* Mo1 S4 Te1 [#10], +2% equibiaxial strain in (100): rVV10 (remark: doubtful: it relaxed to a cell whose proportions differ from the given one's by over 8%) lowest zone-center optical phonon frequency (negative if imaginary) 75.49 1/cm
* Cd2BeSeTe2 [P3m1]: r²SCAN (remark: doubtful) lattice contribution to the c-axis thermal conductivity at 300 K 3.784 W m-1 K-1
* Ti4IrZn3 [P4/mmm]: GGA-PBEsol volume per atom 15 Å³ per atom
* cobalt manganese nickel boride (Co₂MnNiB₂) [#42], [001]–[100] shear strain: +2.25%: r²SCAN+rVV10 density of states within about 0.2 eV of the Fermi energy 0.298 states/eV per atom, degree of spin polarisation around EF -27.29 %, max. atomic spin moment ms 3.154 μ_B, strain energy Es 1.994 meV/atom, shear stress σs 3.173 GPa
* KRhSe2 [R-3m]: GW (G₀W₀@HSE06) calculated direct gap Eg,dir 2.224 eV
* cesium potassium zirconium fluoride (CsKZrF₆) [#149], -3% equibiaxial strain in (101̄0): DFT-LDA strain energy Es 2.426 meV/atom, mean in-plane stress (negative in compression) -0.623 GPa
* Hg1 Se1 Sn1 Te1 [#8]: GGA-PBEsol (remark: without LO-TO splitting) highest phonon wavenumber at q = 0 (without LO–TO splitting) 157 1/cm
* Co-Fe-Ga compound Co₂FeGa [#123]: DFT-LDA density of states within about 0.2 eV of the Fermi energy 0.546 states/eV per atom, mean magnitude of the group velocity on the Fermi surface 3.360 10⁵ m/s, degree of spin polarisation around EF 0.34 %, max. atomic spin moment ms 2.598 μ_B
* CdZn2STe2 [I-4m2]: GGA-PBEsol bulk modulus 53 GPa
* Cl6 Ge1 Tl1 Y1 [#149]: SevenNet-l3i5 (machine-learned potential) enthalpy of formation -1.6 eV atom⁻¹
* germanium [#63]: HSE volume per atom 19 Å³ per atom [lab value: Ge (Fd-3m): volume 22.63 Å³/atom (298 K, diffraction)]
* Cu2 S3 Se1 Sn1 Zn1 [#1], uniaxially strained by +1% along [010]: evGW@r²SCAN calculated direct gap Eg,dir 0.601 eV
* calcium cobalt oxide (CaCo₂O₆) [#162], uniaxially strained by +1.5% along [112̄0]: GGA-PBEsol (remark: without LO-TO splitting) highest phonon wavenumber at q = 0 (without LO–TO splitting) 670 1/cm
* rubidium calcium magnesium fluoride (Rb₂CaMgF₆) [#225]: HSE lowest zone-center optical phonon frequency (negative if imaginary) 80.40 1/cm
* C1 Ge1 Si10 [#156], -1% equibiaxial strain in (0001): GFN1-xTB (tight binding) volume per atom 20 Å³ per atom
* Zr2CN4 [P-3m1]: GGA-PBEsol direction-averaged n(0) 2.655, signed birefringence (nε − nω) 0.294
* Hg5 S2 Se3 [#160]: PET-OMat-S+D3(BJ) (machine-learned potential) G_Hill 14.85 GPa, modulus of elasticity (Hill average) 40.58 GPa, c11 75.64 GPa, c12 38.74 GPa, c13 36.39 GPa, c33 80.54 GPa
* wurtzite indium(III) phosphide [#186], uniaxially strained by +0.75% along [11̄00]: PET-MAD-S 1.6 (machine-learned potential) strain energy Es 0.367 meV/atom, uniaxial tensile stress (negative in compression) 0.615 GPa
* Mo-Rh-Cu compound Mo₂RhCu [#47]: PET-MAD-S 1.6 (machine-learned potential) enthalpy of formation 0.1 eV atom⁻¹
* selenium(IV) oxide [#41]: SCAN+rVV10 calculated energy gap 1.5 eV
* neodymium iron silicide (NdFeSi₃) [#107]: GGA-PBEsol (remark: without LO-TO splitting) highest phonon wavenumber at q = 0 (without LO–TO splitting) 424 1/cm
* beryllium sulphide [#136], uniaxially strained by +0.5% along [001]: HSE calculated direct gap Eg,dir 5.005 eV
* HfPt4Se9Te [P3m1]: r²SCAN+D3(BJ) (remark: without LO-TO splitting) highest phonon wavenumber at q = 0 (without LO–TO splitting) 234 1/cm
* magnesium zinc cadmium sulfide (Mg₄ZnCdS₆) [#12]: r²SCAN minimum first-shell distance around Zn 2.583 Å, first-shell Zn bond distance (max.) 2.586 Å